Calculated properties

* Mn2CoGe (F-43m), +1.5% uniaxial strain along [001]: HSE06 magnetic moment 2.3 μB per atom; vs experimental value: unstrained Mn2CoGe (F-43m): saturation moment per atom 0.7475 μB (polycrystal, 5 K, SQUID)
* MnK$_{2}$Cl$_{4}$Br$_{2}$ (I4/mmm), +2.4% isotropic strain within the (001) plane: HSE06 magnetic moment 0.3 μB per atom
* L10 MnPt, uniaxially strained by +1.6% along [001]: r2SCAN magnetic moment 0.0 μB per atom
* PtCo (P4/nmm), lattice fixed to that of RuPt: LDA magnetic moment 1.0 μB per atom; vs experimental value: unstrained PtCo (tetragonal, P4/mmm): saturation moment per atom 1.18 μB
* Ir$_{5}$Cr (Cmmm): optB88-vdW magnetic moment 0.2 μB per atom
* Al$_{2}$NiCo$_{2}$ (R3m): PBEsol+SOC magnetic moment 0.4 μB per atom
* TiN (Pm$\bar{3}$m): r²SCAN+SOC magnetic moment 0.2 μB per atom
* GaPtV (P$\bar{6}$2m): HSE06 magnetic moment 0.7 μB per atom
* L12 MnNi$_{3}$ (Pm$\bar{3}$m): LAK magnetic moment 1.4 μB per atom; vs experimental value: saturation moment per atom 1.02 μB (Cu3Au type (L1_2))
* MnCu$_{2}$SiSe$_{4}$ (I$\bar{4}$2m), -0.8% isotropic strain within the (001) plane: r²SCAN+rVV10 magnetic moment 0.6 μB per atom
* Co$_{2}$WVZr$_{2}$Si$_{4}$ (C222): AM05 magnetic moment 0.3 μB per atom
* IrCo$_{3}$Ba$_{2}$As$_{4}$ (C222): HSE06 magnetic moment 0.5 μB per atom
* SnCo$_{2}$Fe$_{8}$Si (I4/mmm): r2SCAN magnetic moment 2.0 μB per atom
* Fe3CoB2 (Fmm2): HISS magnetic moment 1.7 μB per atom
* MnFe2Si (Fm-3m), +1.6% biaxial strain in the (110) plane, other dimensions held: WC magnetic moment 0.8 μB per atom; vs experimental value: unstrained MnFe2Si (Fm-3m): saturation moment per atom 0.4625 μB (2 K, spontaneous magnetization)
* Y2MoWO8 (C2): LDA magnetic moment 0.1 μB per atom
* Cu$_{3}$Ni$_{4}$ (R3), lattice fixed to that of Pt$_{4}$Cu$_{3}$: LDA magnetic moment 0.2 μB per atom
* WMnB$_{4}$ (Immm): PBEsol magnetic moment 0.4 μB per atom
* PtNi2Pb (I-4m2), on the lattice of PtNi2Ga: LDA (VWN) magnetic moment 0.0 μB per atom
* eta-Mn$_{3}$N$_{2}$, uniaxially strained by -2.4% along [001]: PBEsol magnetic moment 0.0 μB per atom
* NiYScSiO6 (R3): PBEsol magnetic moment 0.2 μB per atom
* 2H-VS$_{2}$: rVV10 magnetic moment 0.3 μB per atom
* LiRuF6 (R-3): TASK magnetic moment 0.4 μB per atom
* AlMn (P4/mmm), pressurized to 15 GPa: WC magnetic moment 0.9 μB per atom
* AlB2-type CrB$_{2}$, (11$\bar{2}$0) plane strained biaxially by +2.25%, remaining dimensions unchanged: LDA magnetic moment 0.4 μB per atom
* MnRb$_{2}$F$_{5}$Br (I4mm): PBEsol+U magnetic moment 0.3 μB per atom
* Al$_{3}$Fe$_{4}$ (I4/mmm): PBEsol+SOC magnetic moment 1.2 μB per atom
* PbFe2I6 (C2/m): r2SCAN magnetic moment 0.9 μB per atom
* AgCuCo$_{4}$Ti$_{6}$ (I4/mmm): rVV10 magnetic moment 0.3 μB per atom
* UNI (P4/nmm): LDA+U magnetic moment 0.7 μB per atom
* Co$_{2}$Si (Fm$\bar{3}$m), -1% isotropic strain within the (001) plane: HSE06 magnetic moment 0.8 μB per atom
* InCu$_{2}$PdCo (P3m1), lattice fixed to that of CoPdAu$_{2}$In: PBEsol magnetic moment 0.4 μB per atom